DFT results

At the MS1 level, BaCaSnF8 (Cm) shows a theoretical band gap of 4.98 eV.
At the r2SCAN level, Mn2SnS4 (Cmmm) ([010]–[100] shear strain: +0.75%) shows a minimum optical phonon frequency ω_min at the Γ point (imaginary modes negative) of 74.70 cm⁻¹.
According to HSE06, B4NP2As (Cm) has an electron effective mass m* of 0.36 m₀.
According to PBEsol, HfTi2MoN4 (P3m1) has a near-Fermi-level density of states (DOS, window half-width ≈ 0.2 eV) of 0.561 states/eV per atom, a GH of 137.8 GPa, an E_VRH of 358.6 GPa, an elastic stiffness constant C11 of 534.6 GPa, an elastic stiffness constant C12 of 177.4 GPa and an elastic stiffness constant C13 of 181.5 GPa.
According to PBEsol, MgPtIn (F-43m) has a near-Fermi-level density of states (DOS, window half-width ≈ 0.2 eV) of 0.446 states/eV per atom, an average vF of 8.918 10⁵ m/s, a GH of 24.25 GPa, an E_VRH of 66.95 GPa, an elastic stiffness constant C11 of 128.0 GPa and an elastic stiffness constant C12 of 76.17 GPa.
According to PBEsol, BaIrRhO6 (P312) has an elastic stiffness constant C33 of 91.20 GPa, an elastic stiffness constant C44 of 30.09 GPa, a νH of 0.341, an aggregate compressional wave velocity VP of 4.551 km s⁻¹, a polycrystalline shear wave velocity of 2.234 km s⁻¹ and a Debye temperature from elastic wave velocities of 305.3 K.
According to r2SCAN, Zr3TiO (Pm-3m) (remark: without LO-TO splitting) has a highest Γ-point phonon frequency of 492 cm⁻¹.
According to PET-OMat-S (machine-learned potential), TaRuCoPt (P2/m) has an atomic volume of 14.2 A^3/atom.
According to BLYP+D3, rock-salt CaO (-2% biaxial strain parallel to (110)) (remark: without LO-TO splitting) has a highest Γ-point phonon frequency of 337 cm⁻¹. In the lab, unstrained CaO (Fm-3m) shows a highest zone-centre phonon of 311 cm⁻¹.
According to HSE06, ScNi5 (F-43m) (+0.8% biaxial strain parallel to (111)) has a near-Fermi-level density of states (DOS, window half-width ≈ 0.2 eV) of 0.735 states/eV per atom, a strain energy per atom of 1.353 meV per atom and an average in-plane normal stress (+ tensile, − compressive) of 2.285 GPa.
At the r2SCAN level, Pt2SeS (Fmmm) (remark: without LO-TO splitting) shows a highest Γ-point phonon frequency of 398 cm⁻¹.
According to r2SCAN+SOC, wurtzite MnO (remark: not the ground state) has a net magnetization of 2.50 μ_B/atom.
According to PBEsol, calcium ferrite-type SrIn2O4 ((001) in-plane biaxial strain of +1.6%, no out-of-plane cell relaxation) (remark: without LO-TO splitting) has a highest Γ-point phonon frequency of 569 cm⁻¹.
At the MACE-MPA-0 (machine-learned potential) level, inverse spinel Mg2SnO4 (Imma) shows an atomic volume of 12.0 A^3/atom.
According to r2SCAN+SOC, HfZr2CN2 (Immm) has an atomic volume of 12.2 A^3/atom.
According to PET-OMAD-S (machine-learned potential), TaMoN (P4/nmm) has an atomic volume of 12.1 A^3/atom. Experiment gives it a volume of 12.34 Å³/atom (diffraction).
At the PBEsol level, ZrPd2O6 (P-31m) (uniaxial [1-100] strain of +1%) shows a minimum optical phonon frequency ω_min at the Γ point (imaginary modes negative) of 191.2 cm⁻¹.
According to PBEsol, NaCl-type RbI has an atomic volume of 48.6 A^3/atom. Experimentally, RbI (Fm-3m) has a volume of 49.47 Å³/atom (diffraction).
At the HSE06 level, NaAgCdSiO4 (I-4) shows a minimum optical phonon frequency ω_min at the Γ point (imaginary modes negative) of 58.22 cm⁻¹.
According to HSE06, MgZn3S4 (P-43m) ((001) in-plane biaxial strain of -4.5%, no out-of-plane cell relaxation) has a theoretical minimum direct energy gap of 3.968 eV. Measurements on Zn0.75Mg0.25S (alloy, P63mc) find a band gap of 3.95 eV (film, 300 K, optical transmission).
According to HSE06, CaSnC4N4S4 (C2) (at the lattice parameters of CaPbC4N4S4) (remark: without LO-TO splitting) has a highest Γ-point phonon frequency of 2196 cm⁻¹.
According to LDA, Y2ZnAl (Fm-3m) has a near-Fermi-level density of states (DOS, window half-width ≈ 0.2 eV) of 0.655 states/eV per atom and an average vF of 3.407 10⁵ m/s.
According to r2SCAN, MgGeN2 (R-3m) (+1.5% biaxial strain in the (10-10) plane) has a minimum optical phonon frequency ω_min at the Γ point (imaginary modes negative) of 194.3 cm⁻¹, a Tr(κL)/3 at room temperature of 16.58 W m-1 K-1, a lattice thermal conductivity perpendicular to the c axis at room temperature of 18.61 W m-1 K-1, a c-axis κ_lat at room temperature of 12.50 W m-1 K-1 and an isotropic average of the lattice thermal conductivity tensor at room temperature in the absence of isotopic disorder of 17.37 W m-1 K-1.
At the HSE06 level, B2S3 (Cmc2_1) shows a theoretical minimum direct energy gap of 3.132 eV.